Simulation summary

LaAuS2 in C2/m
functional: PBEsol+D3(BJ)
remark: doubtful: it includes the strain energy of another functional's geometry
enthalpy of formation: -1.28 eV atom⁻¹

MnAlSi in P4/nmm, (0 0 1) face, thickness t = 17.1 Å
functional: PBEsol
average nearest-neighbor distance ⟨d$_{NN}$⟩: 2.447 Å
z$_{max}$ − z$_{min}$ of the slab's atomic positions: 14.98 Å
separation of the closest pair of atoms: 2.392 Å

Ca$_2$RuGa$_3$ in P6$_3$/mmc, (10$\bar{1}$0) face, thickness t = 9.5 Å
functional: r²SCAN
electron work function: 2.64 eV

MoRh$_4$ in I4/m, (1 1 0) face, thickness t = 12.8 Å
functional: r²SCAN
average nearest-neighbor distance ⟨d$_{NN}$⟩: 2.613 Å
z$_{max}$ − z$_{min}$ of the slab's atomic positions: 11.67 Å
separation of the closest pair of atoms: 2.556 Å

Nb$_2$CN in P3m1, (11$\bar{2}$0) face, thickness t = 4.6 Å
functional: r2SCAN+SOC
remark: doubtful: it includes the strain energy of another functional's geometry
surface energy: 2.81 J/m2

B2 iron monosilicide
functional: PBEsol
electronic density of states near the Fermi level (within about 0.4 eV): 0.500 states/eV per atom
polycrystalline shear modulus in the Voigt-Reuss-Hill approximation: 120.0 GPa
modulus of elasticity (Hill average): 311.6 GPa
stiffness matrix element C11: 473.1 GPa
stiffness matrix element C12: 150.4 GPa
stiffness matrix element C44: 98.24 GPa
measured: FeSi (P213): shear modulus 116.5 GPa (ultrasonic interferometry with synchrotron X-rays), Young's modulus 312 GPa (polycrystal, 273 K, flexural resonance)

KYO$_2$ in P6$_3$/mmc, (11$\bar{2}$0) face, thickness t = 6.9 Å
functional: PET-OMat-S+D3(BJ) (machine-learned potential)
surface energy: 1.22 J/m2

MoZn$_3$ in Pm$\bar{3}$m, (1 1 1) face, thickness t = 11.0 Å
functional: HSE06
electron work function: 4.53 eV